DFT results

GFN1-xTB (tight binding) predicts that NaAg₄Cl₅ [C2/m, #12] has a cell volume per atom of 20.7 Å^3/atom. HSEsol gives LaYO3 [P3m1] a calculated band gap of 5.53 eV. DFT (PBEsol) predicts that Si2GeSn [P-4m2] (+0.5% biaxial strain in the (110) plane) has an elastic strain energy of 0.413 meV atom⁻¹ and an average in-plane stress (σxx + σyy)/2 (tensile > 0) of 0.607 GPa. HSE06@PBE gives AgBS₂ [R3m, #160] a calculated minimum direct energy gap of 1.486 eV. MACE-MPA-0+D3(BJ) (machine-learned potential) predicts that willemite-II trisilicon tetranitride has a formation energy per atom of -1.19 eV/atom. In the lab, Si3N4 (P63) shows a formation enthalpy of -828 kJ/mol (powder, 298.15 K, fluorine combustion calorimetry). DFT (PBE) predicts that Ca₂VN₃ [C2/c, #15] (+2.25% (001) biaxial strain, out-of-plane dimension fixed) has a calculated band gap of 1.73 eV. DFT-LDA gives KBiZr₂O₆ [Fm3̄m, #225] (remark: doubtful) an effective mass of electrons of 0.25 m_0. PET-MAD-S 1.6+D3(BJ) (machine-learned potential) predicts that TiGeO₄ [P2₁/c, #14] (under uniaxial strain of -3% in the [100] direction) has a cell volume per atom of 9.7 Å^3/atom. DFT (PBE) gives Mn₆AuZnN₂ [P4/mmm, #123] (remark: doubtful: it includes the strain energy of another functional's geometry) a formation energy per atom of -0.17 eV/atom. DFT (PBEsol) predicts that ScCuMn₂S₄ [P4/mmm, #123] (remark: doubtful: it includes the strain energy of another functional's geometry) has a formation energy per atom of -0.63 eV/atom. MACE-MPA-0 (machine-learned potential) predicts that Ba₃Sn₂ [P4₃2₁2, #96] (under uniaxial strain of -1% in the [001] direction) has an elastic strain energy of 0.501 meV atom⁻¹ and an applied uniaxial stress (σ > 0 for tension) of -0.406 GPa. PBE+D3(BJ) predicts that AlB₃N₃P [P3m1, #156] (at 0.5 GPa) has an electronic density of states near the Fermi level (within about 0.2 eV) of 0.092 states/eV per atom. PET-OMat-S (machine-learned potential) predicts that LiAg [P3m1] (+1% uniaxial strain along [11-20]) has a cell volume per atom of 17.5 Å^3/atom. As measured, unstrained LiAg (Pm-3m) has a volume of 15.90 Å³/atom (diffraction). revPBE predicts that TlAlAs₂ [P4/mmm, #123] (at 4.5 GPa) (remark: without LO-TO splitting) has an ω_max(Γ) of 226 cm⁻¹. DFT-LDA predicts that a 2D slab of ScTeCl has a minimum optical phonon frequency ω_min at the Γ point (imaginary modes negative) of 32.07 cm⁻¹. revPBE predicts that BaCo₂SbAsO₈ [R3, #146] has a formation energy per atom of -1.28 eV/atom.